Calculations on AlPtCuMg (F-43m) with HSE06 (remark: doubtful: it includes the strain energy of another functional's geometry) yield an E_form of -0.7 eV per atom.
Calculations on LiAsF6 (C2/m) with HSE06+BSE yield a binding energy of the lowest zero-momentum exciton of 3.662 eV, a first bright exciton energy E_X of 5.669 eV and a refractive index n at 589 nm with electron-hole interaction of 1.464.
With r2SCAN, we obtain for Cu2AlBSe4 (I-4) (+3% uniaxial strain along [001]) a mean atomic volume of 19 Å3/atom.
Calculations on Cd3BeTe4 (P3m1) with r2SCAN+rVV10 yield a calculated direct band gap of 1.427 eV.
Calculations on Al2TiSi (I4/mmm) (on the lattice of ZrAl2Si) with PBEsol yield an average distance from each atom to its closest neighbor of 2.705 Å and an average of the 12 shortest interatomic distances from the Ti site of 2.869 Å.
Calculations on KBrCl2 (R-3m) (+3% shear strain between [1-100] and [0001]) with HSE06 yield a calculated E_g of 3.8 eV.
Calculations on Al5GaPAs5 (P3m1) with GFN1-xTB (tight binding) (remark: without LO-TO splitting) yield a highest phonon wavenumber at q = 0 (without LO–TO splitting) of 416 cm^-1.
Calculations on Pd3Ti (I4/mmm) with r2SCAN yield a mean atomic volume of 15 Å3/atom. Experiment gives Pd3Ti (Pm-3m) a volume of 13.94 Å³/atom (diffraction).
Calculations on WVSi2 (P4mm) with r2SCAN yield a mean atomic volume of 13 Å3/atom.
With r2SCAN, we obtain for Ba2Ag2In (Immm) a mean atomic volume of 32 Å3/atom.
Calculations on Zn2Cd2STe3 (Pm) with PET-OMat-S (machine-learned potential) yield a mean atomic volume of 30 Å3/atom.
Calculations on TiAl2 (Cmmm) with EAM (force field) (remark: without LO-TO splitting) yield a highest phonon wavenumber at q = 0 (without LO–TO splitting) of 399 cm^-1.
Calculations on PdNb2 (Fmmm) (-1% biaxial strain in the (100) plane) with PBEsol yield a frequency of the lowest Γ-point optical mode (negative values denote imaginary frequencies) of 97.83 cm^-1.
Calculations on VAg2CdS4 (I-4) with PBEsol yield a mean atomic volume of 22 Å3/atom.
Calculations on Sr2SbH (P4/nmm) (on the lattice of Ca2SbH) with LDA yield a calculated direct band gap of 0.453 eV.
Calculations on Pt2Mo-type MoNi2 (Immm) with SevenNet-l3i5 (machine-learned potential) yield a mean atomic volume of 12 Å3/atom.